Simulation summary

Q: What does PET-OMat-S (machine-learned potential) give for L12 PtNi$_3$ (Pm$\bar{3}$m, No. 221) (+1% (001) biaxial strain)?
A: The lowest optical-branch frequency at the BZ center (negative for an imaginary mode) is 147.0 cm^-1.

Task: estimate the evGW@r2SCAN result for SbN$_9$ (R$\bar{3}$, No. 148) (P = 6 GPa).
Answer: calculated bandgap 4.24 eV

Task: estimate the LDA result for ordered Sc$_{0.5}$Al$_{0.5}$N (I4$_1$/amd, No. 141) (-4.5% (110) biaxial strain).
Answer: calculated bandgap 0.40 eV

Q: What does PBEsol give for Ba3In2O6 (I4/mmm) (+4.5% shear strain between [110] and [001])?
A: The lowest optical-branch frequency at the BZ center (negative for an imaginary mode) is 55.67 cm^-1.

Task: estimate the r2SCAN+SOC result for Ge$_3$Si$_2$C (P3m1, No. 156) (+0.8% (11$\bar{2}$0) biaxial strain).
Answer: mean atomic volume 18.4 Å3/atom

Q: What does r2SCAN+rVV10 give for Fe$_2$CoSi (C2/m, No. 12)?
A: The mean atomic volume is 11.1 Å3/atom.

Q: What does MACE-MPA-0 (machine-learned potential) give for Li$_2$InAlS$_4$ (I$\bar{4}$, No. 82)?
A: The bulk modulus is 43 GPa.

Q: What does HSE06 give for BiO$_2$ (C2/c, No. 15) (remark: doubtful: this method may have relaxed the cell to another structure than the given one; without LO-TO splitting)?
A: The maximum zone-center phonon frequency (no LO-TO splitting) is 702 cm^-1.

Q: What does RPA@r2SCAN give for Nb$_2$GaC (R3m, No. 160)?
A: The E$_{form}$ is -0.61 eV atom⁻¹.

Task: estimate the PBEsol result for MgAlGaSnAs4 (I-4) (at 4 GPa) (remark: without LO-TO splitting).
Answer: maximum zone-center phonon frequency (no LO-TO splitting) 355 cm^-1

Q: What does r2SCAN give for CaCd$_5$As$_4$ (P$\bar{3}$m1, No. 164) (at the lattice parameters of CaMg$_5$As$_4$)?
A: The mean density of states in a window of roughly ±0.2 eV centred on E$_F$ is 0.073 states/eV per atom.

Task: estimate the r2SCAN result for ZnAl$_2$O$_4$ spinel (-3% (110) biaxial strain).
Answer: mean atomic volume 9.1 Å3/atom
In the lab, unstrained ZnAl2O4 (Fd-3m) shows a volume of 9.46 Å³/atom (diffraction).

Task: estimate the HSE06 result for Ta$_2$WRu (Fm$\bar{3}$m, No. 225).
Answer: E$_{form}$ -0.41 eV atom⁻¹

Q: What does HSE06 give for Mg9InSn2 (P4/mmm) (on the lattice of Mg9InGa2)?
A: The mean density of states in a window of roughly ±0.4 eV centred on E$_F$ is 0.311 states/eV per atom.

Task: estimate the LDA result for HfVO4 (I41md).
Answer: magnetic moment 0.17 Bohr magnetons per atom

Task: estimate the HSE06 result for CdHg$_3$ZnSe$_5$ (Imm2, No. 44) (P = 2 GPa).
Answer: calculated E$_g$^dir 0.618 eV

Q: What does r2SCAN give for Na2ScInBr6 (R3)?
A: The mean atomic volume is 31.7 Å3/atom.

Task: estimate the PBEsol+D3(BJ) result for MgS$_2$ (Pa$\bar{3}$, No. 205) (+2% (001) biaxial strain).
Answer: calculated bandgap 2.27 eV

Task: estimate the rev-vdW-DF2 result for NbSi (Pnma, No. 62) (remark: doubtful: it includes the strain energy of another functional's geometry).
Answer: E$_{form}$ -0.49 eV atom⁻¹

Q: What does BLYP give for SrCu$_2$Te$_2$ (I4/mmm, No. 139)?
A: The orientationally averaged effective hole mass (harmonic average) is 0.556 m₀.

Task: estimate the HSE06 result for Si4GeSn3 (Cm) (-2% uniaxial strain along [100]).
Answer: calculated bandgap 0.33 eV

Q: What does optB86b-vdW give for V$_3$AlC$_2$ (P6$_3$/mmc, No. 194)?
A: The mean density of states in a window of roughly ±0.4 eV centred on E$_F$ is 0.519 states/eV per atom.

Task: estimate the WC result for ordered Mg$_{0.875}$Hg$_{0.125}$O (Cmmm, No. 65).
Answer: orientationally averaged effective hole mass (harmonic average) 1.367 m₀

Task: estimate the r2SCAN result for AgTl$_2$AlF$_6$ (Fm$\bar{3}$m, No. 225).
Answer: E$_{form}$ -2.62 eV atom⁻¹